First-principles data

LiBeP (lithium beryllium phosphide) in #194 / HSE06 / net magnetic moment: 0.00 μB per atom
intermetallic MoMn in #221 / r2SCAN / calculated band gap: 0.00 eV
intermetallic Li₂Mg₂In in #127 / r2SCAN / volume: 20.0 Å³ per atom
Cs3P7 in P41 / r2SCAN with independent particles and HSE06's gap, where absorption reaches 1 per μm (remark: by direct transitions alone, 0.06 eV above the indirect gap) / photon energy at which absorption reaches 1 per μm: 3.16 eV
NaRhH3 in P63/mmc / r2SCAN / net magnetic moment: 0.00 μB per atom
MgBe2F6 in P1 / r2SCAN / formation energy: -3.56 eV per atom
intermetallic CaRhSn₂ in #63 / PBEsol / product of λ and the phonons' mean square energy: 63 meV² / logarithmic mean energy of the phonons that couple: 12.7 meV
β-gallium(II) sulfide / r2SCAN+rVV10 / volume: 21.6 Å³ per atom [measured: volume = 21.57 Å³/atom (diffraction)]
CaCd₂Sb₂ (calcium cadmium antimonide) in #164 / r2SCAN, of the electrons alone / birefringence: 0.151 / refractive index: 3.652
sodium tetrachloroberyllate (Na₂BeCl₄) in #7 / r2SCAN (remark: without LO-TO splitting) / highest zone-center phonon frequency: 582 cm⁻¹
KNaSc₂O₄ (potassium sodium scandium oxide) in #166 / PBEsol / density: 3.59 g/cm³
Lu₂Ni₃B₆ (lutetium nickel boride) in #65 / PBEsol, at 300 K with vibrations / volume at 300 K with vibrations by PBEsol: 10.01 Å³ per atom [measured: volume = 10.29 Å³/atom (diffraction)]